First-principles data

Compound & Space group & System & Theory & Remark & Result & measured \\
\hline
tetragonal SSiZr & P4/nmm & +1% biaxial strain in the (001) plane & MACE-MPA-0 (machine-learned potential) & - & minimum optical phonon frequency ω$_{min}$ at the Γ point (imaginary modes negative) 138.2 1/cm & - \\
KLiTe & P4/nmm & - & SevenNet-l3i5 (machine-learned potential) & - & minimum optical phonon frequency ω$_{min}$ at the Γ point (imaginary modes negative) 59.80 1/cm & - \\
tetragonal ordered PbHf$_{0.5}$Ti$_{0.5}$O$_3$ & P4mm & - & DFT-PBEsol & - & minimum optical phonon frequency ω$_{min}$ at the Γ point (imaginary modes negative) 34.63 1/cm; average ε$_∞$ 6.554 & - \\
rhombohedral AlInO$_3$ & R3c & - & DFT-PBE & - & minimum optical phonon frequency ω$_{min}$ at the Γ point (imaginary modes negative) 140.6 1/cm; average ε$_∞$ 4.227; directionally averaged long-wavelength refractive index 2.056; extraordinary minus ordinary refractive index -0.066 & - \\
3C-CSi & - & +4.5% shear strain between [001] and [110] & DFT-PBE & - & minimum optical phonon frequency ω$_{min}$ at the Γ point (imaginary modes negative) 747.2 1/cm; average ε$_∞$ 7.031; directionally averaged long-wavelength refractive index 2.652 & unstrained CSi (F-43m): electronic permittivity 6.52; unstrained CSi (cubic, F-43m): refractive index 2.65 (at 589 nm) \\
orthorhombic AsBiGaIn & Pmm2 & - & WC & doubtful: differences from other cells or methods may come from unequal k-meshes, smearings or other settings & minimum optical phonon frequency ω$_{min}$ at the Γ point (imaginary modes negative) 28.35 1/cm & - \\
tetragonal HfKLaO$_6$Zr & I$\bar{4}$ & - & MACE-MPA-0 (machine-learned potential) & - & minimum optical phonon frequency ω$_{min}$ at the Γ point (imaginary modes negative) -103.4 1/cm & - \\
tetragonal GaO$_6$Sr$_2$Ta & I4/m & - & DFT-PBEsol & - & minimum optical phonon frequency ω$_{min}$ at the Γ point (imaginary modes negative) 13.87 1/cm; average ε$_∞$ 4.560; directionally averaged long-wavelength refractive index 2.135; extraordinary minus ordinary refractive index 0.015 & - \\